DFT results

Crystal; Space group; System; experimental value; Functional; Result
tetragonal CaB2C2; I4/mcm, tetragonal; -; -; PET-MAD-S 1.6 (machine-learned potential); "mean lattice thermal conductivity at 300 K 30.75 W/(m K); lattice thermal conductivity across the c axis at 300 K 38.88 W/(m K); lattice thermal conductivity along the c axis at 300 K 14.47 W/(m K); mean lattice thermal conductivity at 300 K with a single isotope of each element 34.02 W/(m K)"
tetragonal ordered K0.5Na1.5S; P-4m2, tetragonal; -; -; r²SCAN; "mean lattice thermal conductivity at 300 K 1.290 W/(m K); lattice thermal conductivity across the c axis at 300 K 1.362 W/(m K); lattice thermal conductivity along the c axis at 300 K 1.145 W/(m K); mean lattice thermal conductivity at 300 K with a single isotope of each element 1.291 W/(m K)"
orthorhombic GeSi5; Imm2, orthorhombic; -0.75% [010] uniaxial strain; -; PET-MAD-S 1.6 (machine-learned potential); "mean lattice thermal conductivity at 300 K 65.17 W/(m K); mean lattice thermal conductivity at 300 K with a single isotope of each element 71.73 W/(m K)"
tetragonal GaN; P4_2/mnm, tetragonal; -; GaN (P63mc): thermal conductivity 195 W/(m K) (300 K, handbook value), thermal conductivity 2 W/(cm K) (single crystal, 1e+18 carriers per cm³, in the basal plane, 298 K, n-type, laser flash), thermal conductivity 2 W/(cm K) (single crystal, 1e+18 carriers per cm³, along c, 298 K, n-type, laser flash); PET-OMat-S (machine-learned potential); "mean lattice thermal conductivity at 300 K 126.5 W/(m K); lattice thermal conductivity across the c axis at 300 K 111.7 W/(m K); lattice thermal conductivity along the c axis at 300 K 156.0 W/(m K); mean lattice thermal conductivity at 300 K with a single isotope of each element 136.2 W/(m K)"
trigonal ZrSnS4; P3m1, trigonal; superlattice period 1 + 1; -; rev-vdW-DF2; "mean lattice thermal conductivity at 300 K 9.444 W/(m K); lattice thermal conductivity across the c axis at 300 K 13.41 W/(m K); lattice thermal conductivity along the c axis at 300 K 1.519 W/(m K); mean lattice thermal conductivity at 300 K with a single isotope of each element 9.621 W/(m K)"
tetragonal ordered Cd0.75Zn0.25Te; P-4m2, tetragonal; -; -; PET-MAD-S 1.6 (machine-learned potential); "mean lattice thermal conductivity at 300 K 4.668 W/(m K); lattice thermal conductivity across the c axis at 300 K 5.089 W/(m K); lattice thermal conductivity along the c axis at 300 K 3.827 W/(m K); mean lattice thermal conductivity at 300 K with a single isotope of each element 4.754 W/(m K)"
trigonal NaInSe2; P-3m1, trigonal; -; -; r²SCAN; "mean lattice thermal conductivity at 300 K 2.028 W/(m K); lattice thermal conductivity across the c axis at 300 K 2.402 W/(m K); lattice thermal conductivity along the c axis at 300 K 1.280 W/(m K); mean lattice thermal conductivity at 300 K with a single isotope of each element 2.039 W/(m K)"
BaCu2O2; I41/amd; -; -; PET-MAD-S 1.6 (machine-learned potential); "mean lattice thermal conductivity at 300 K 2.395 W/(m K); lattice thermal conductivity across the c axis at 300 K 2.684 W/(m K); lattice thermal conductivity along the c axis at 300 K 1.817 W/(m K); mean lattice thermal conductivity at 300 K with a single isotope of each element 2.405 W/(m K)"